DFT results

monoclinic In2SnSe3 (P2_1/m, no. 11); r2SCAN+rVV10; rate of change of the band gap with pressure: -99.5 meV/GPa; calculated volumetric deformation potential of the energy gap: 2.50 eV; calculated direct band gap deformation potential ∂Eg,dir/∂ln V: 3.56 eV; bulk modulus (K): 25.1 GPa
Nb13In3 (Amm2); r²SCAN; single-crystal elastic constant C11: 222 GPa; single-crystal elastic constant C12: 131 GPa; single-crystal elastic constant C13: 128 GPa; single-crystal elastic constant C22: 203 GPa; single-crystal elastic constant C23: 133 GPa; single-crystal elastic constant C33: 202 GPa
orthorhombic Ca2GeS4 (Ama2, no. 40); r²SCAN; Pugh's ratio B/G: 2.10; longitudinal elastic wave velocity (vl): 4.81 km s⁻¹; shear wave velocity: 2.60 km s⁻¹; average acoustic velocity: 2.90 km s⁻¹; T_Debye: 302 K; lower limit of lattice thermal conductivity: 0.68 W/(m K)
hexagonal CrN2 (chromium dinitride) (P6_3/mmc, no. 194); r²SCAN; rate of change of the band gap with pressure: 6.1 meV/GPa; calculated volumetric deformation potential of the energy gap: -1.99 eV; calculated direct band gap deformation potential ∂Eg,dir/∂ln V: -1.99 eV; bulk modulus (K): 327 GPa [lab value: bulk modulus 286 GPa (in situ high-pressure X-ray diffraction)]
BaSrMgSbAs (Cmc21); r2SCAN+rVV10; VB1–VB2 splitting: 0.21 eV
Ba8RhAu2 (C2/m); r2SCAN+rVV10; single-crystal elastic constant C46: -2.6 GPa
Na3InSb2 (P21/c); r2SCAN+rVV10; E_f: -0.51 eV/atom
orthorhombic Cs2FeO4 (caesium ferrate) (Pnma, no. 62); r2SCAN+U; principal component of the electric field gradient at the iron site: 0.27 ×10²¹ V/m²; ηQ(Fe): 0.62
monoclinic AsIF3 (Pc, no. 7); r2SCAN+rVV10; bare conduction-electron plasma energy Ep: 3.66 eV; minimum Drude plasma frequency over polarization directions: 0.01 eV; position of the lowest plasmon resonance: 4.59 eV; onset of interband transitions: 1.63 eV; transparency window width above the plasmon energy: 2.08 eV; fraction of incident sunlight absorbed by an opaque specimen: 63 %
orthorhombic LaY2PuO8 (Cmmm, no. 65); r2SCAN shifted to the HSE06 gap; calculated absorption onset energy minus bandgap: 0.03 eV; direct absorption onset at α = 10 μm⁻¹: 3.11 eV; direct-transition absorption coefficient α(589 nm): 0.00 per μm; limiting efficiency of a 0.5-micrometre-thick solar cell based on the direct absorption spectrum: 14.6 %
monoclinic Ba2PuO2(PO4)2 (C2/m, no. 12); r2SCAN+U; principal component of the electric field gradient at the barium site: 8.45 ×10²¹ V/m²; ηQ(Ba): 0.25; Ba NQCC (absolute value): 48.2 MHz; highest Ba NQR frequency: 24.4 MHz; principal component of the electric field gradient at the phosphorus site: -2.58 ×10²¹ V/m²; ηQ(P): 0.84
monoclinic Y5BiSe4 (C2/m, no. 12); r2SCAN+rVV10; spectral reflectance R(λ) at 450 nm: 23 %; spectral reflectance R(λ) at 550 nm: 19 %; spectral reflectance R(λ) at 633 nm: 30 %; spectral reflectance R(λ) at 650 nm: 34 %